{"compound": "barium cadmium telluride BaCd₃Te₄", "space_group": "Cmmm, No. 65", "method": "hybrid DFT (HSE06)", "computed band gap [eV]": 0.00}
{"compound": "BaISe", "space_group": "Immm, No. 71", "system": "at the lattice parameters of BaTeI", "method": "GW (G0W0@HSE06)", "computed band gap [eV]": 4.12}
{"compound": "magnesium silver tin selenide MgAg₂SnSe₄", "space_group": "I4̄2m, No. 121", "system": "+1% biaxial strain parallel to (100), zero out-of-plane strain", "method": "DFT (PBEsol)", "computed band gap [eV]": 0.00}
{"compound": "V-Mo compound VMo", "space_group": "Cmmm, No. 65", "system": "at the lattice parameters of VAl", "method": "hybrid DFT (HSE06)", "computed band gap [eV]": 0.00}
{"compound": "Ag₃As₂O₈Sc", "space_group": "C2/m, No. 12", "system": "[010] axis strained by +3%, remaining dimensions unchanged", "method": "B3PW91", "computed band gap [eV]": 2.94}
{"compound": "CaZnO2", "space_group": "Cmcm", "method": "hybrid DFT (HSE06)", "computed band gap [eV]": 3.89}
{"compound": "Ca-Pd-Sn compound CaPd₂Sn", "space_group": "P4/mmm, No. 123", "method": "r²SCAN+SOC", "computed band gap [eV]": 0.00}
{"compound": "CoAsO4", "space_group": "C2/m", "method": "HISS", "computed band gap [eV]": 5.40}
{"compound": "CsBeBrCl2", "space_group": "Cc", "system": "+2.4% uniaxial strain along [100], other dimensions held", "method": "r²SCANh", "computed band gap [eV]": 6.41}
{"compound": "H₂HfSe", "space_group": "R3m, No. 160", "method": "DFT (PBEsol)", "computed band gap [eV]": 0.26}
{"compound": "ordered BiSbS₀.₅Te₂.₅", "space_group": "R3m, No. 160", "method": "r²SCAN+SOC", "computed band gap [eV]": 0.00}
{"compound": "Sr2TlTaO6", "space_group": "Fm-3m", "method": "r²SCAN-L", "computed band gap [eV]": 3.04}
{"compound": "Au₃NbSe₃Te", "space_group": "R3m, No. 160", "method": "PBEsol+DMFT", "computed band gap [eV]": 0.77}
{"compound": "Ba2Cd2Au4ZnAg", "space_group": "C222", "method": "DFT (LDA)", "computed band gap [eV]": 0.00}
{"compound": "A15 Mo₃Sn", "system": "(110) plane strained biaxially by -1.6%", "method": "HISS", "computed band gap [eV]": 0.00}
{"compound": "ordered Ba₁.₅Sr₀.₅HfSe₃S", "space_group": "C2, No. 5", "method": "hybrid DFT (HSE06)", "computed band gap [eV]": 3.45}
{"compound": "PbAt2", "space_group": "P63mc", "method": "r²SCAN+SOC", "computed band gap [eV]": 0.64}
{"compound": "Br₂I₂In₂Pb", "space_group": "C2/m, No. 12", "method": "DD-RSH-CAM", "computed band gap [eV]": 2.01}
{"compound": "tetragonal lanthanum orthovanadate", "space_group": "I4₁/amd, No. 141", "method": "hybrid DFT (HSE06)", "computed band gap [eV]": 4.55, "lab value": "LaVO4 (monoclinic monazite, P21/c): band gap = 3.5 eV (powder)"}
{"compound": "tetragonal YNbO4", "space_group": "I41/a", "method": "DFT (PBEsol)", "computed band gap [eV]": 3.85, "lab value": "YNbO4 (C2/c): band gap = 4.4 eV (transmittance)"}
{"compound": "LiNOPb", "space_group": "R3m, No. 160", "system": "at the lattice parameters of LiGeNO", "method": "r²SCANh", "computed band gap [eV]": 0.97}
{"compound": "B2 RuAl", "space_group": "Pm-3m", "system": "+1% biaxial strain in the (110) plane", "method": "hybrid DFT (HSE06)", "computed band gap [eV]": 0.00, "lab value": "unstrained RuAl (Pm-3m): band gap = 0 eV (metallic, no gap)"}
{"compound": "Y6Ge3Se2S", "space_group": "C2/m", "method": "vdW-DF-cx", "computed band gap [eV]": 0.00}
{"compound": "AlB2-type ScB2", "space_group": "P6/mmm", "system": "-0.8% biaxial strain in the (0001) plane", "method": "DFT (r2SCAN)", "computed band gap [eV]": 0.00, "lab value": "unstrained ScB2 (P6/mmm): band gap = 0 eV (a metal, no gap)"}